Calculated properties

Calculations on the (010) facet of Y2Sc3N5 [No. 71] (7.0 Å film) with PBEsol (remark: doubtful: the gap is so narrow that the bands may be crossed or inverted) yield a theoretical Eg^dir of 0.105 eV.
Calculations on NiSnSb2 [R3m] with SevenNet-0 (machine-learned potential) yield a G_Hill of 6.19 GPa, a polycrystalline Young's modulus (Hill) of 17.84 GPa, an elastic constant C11 of 62.39 GPa, an elastic constant C12 of 45.37 GPa, an elastic constant C13 of 42.73 GPa and an elastic constant C33 of 62.32 GPa.
Calculations on α-cristobalite SiO2 [No. 92] with PBEsol yield a G_Hill of 39.55 GPa, a polycrystalline Young's modulus (Hill) of 59.69 GPa, an elastic constant C11 of 52.01 GPa, an elastic constant C12 of 3.47 GPa, an elastic constant C13 of -8.10 GPa and an elastic constant C33 of 43.80 GPa. In the lab, it shows a shear modulus of 39.1 GPa (single crystal, Brillouin scattering), a Young's modulus of 65.2 GPa (single crystal, Brillouin scattering), a C11 of 59.4 GPa (single crystal, Brillouin scattering), a C12 of 3.8 GPa (Brillouin scattering), a C13 of -4.4 GPa (single crystal, Brillouin scattering) and a C33 of 42.4 GPa (single crystal, Brillouin scattering).
With PBEsol, we obtain for the (010) facet of Pb3Cd2Se5 [No. 12] (9.0 Å film) a CBM depth below vacuum of 3.77 eV.